Simulation summary

[r2SCAN+U] monoclinic NaV₃O₈ (sodium trivanadate) (P2/c, monoclinic): volume = 10.9 Å³/atom [observed: NaV3O8 (P21/m): volume 14.65 Å³/atom (diffraction)]
[DFT (r2SCAN)] tetragonal CaBi₂O₄Br (P4/mmm, tetragonal): volume = 17.6 Å³/atom
[r2SCAN+rVV10] tetragonal KBaRuO₄ (P4/nmm, tetragonal): volume = 14.7 Å³/atom
[DFT (r2SCAN)] Ti2AlB2 (P-6m2): volume = 12.0 Å³/atom
[DFT (r2SCAN)] Ca2La4Bi3 (I4/mmm): volume = 33.9 Å³/atom
[r2SCAN+U+rVV10] rhombohedral AgMnFeCl₆ (R3, rhombohedral): volume = 22.2 Å³/atom
[r2SCAN+rVV10] monoclinic MgGa₂Te₄ (P2₁, monoclinic): volume = 32.3 Å³/atom
[DFT (r2SCAN)] cubic CsAuF₄ (cesium tetrafluoroaurate) (Pm-3m, cubic): volume = 31.4 Å³/atom
[DFT (r2SCAN)] orthorhombic U₃Pt₄Ge₄ (Immm, orthorhombic): volume = 19.1 Å³/atom
[r2SCAN+rVV10] monoclinic KPdS₂ (C2/m, monoclinic): volume = 22.6 Å³/atom
[DFT (r2SCAN)] tetragonal CuSi₂BN₄ (I-42m, tetragonal): volume = 8.5 Å³/atom
[r2SCAN+U] monoclinic CsCoO₂ (C2/c, monoclinic): volume = 20.4 Å³/atom
[r2SCAN+rVV10] monoclinic Ba₁₀Tb₆O₁₅I₈ (P2/m, monoclinic): volume = 27.9 Å³/atom
[DFT-LDA] cubic LiCa₂Zn (Fm-3m, cubic): volume = 24.3 Å³/atom
[r2SCAN+rVV10] rhombohedral Li₅Fe₃S₇ (R3, rhombohedral): volume = 19.0 Å³/atom
[DFT (r2SCAN)] MgCN2 (Pnma): volume = 10.6 Å³/atom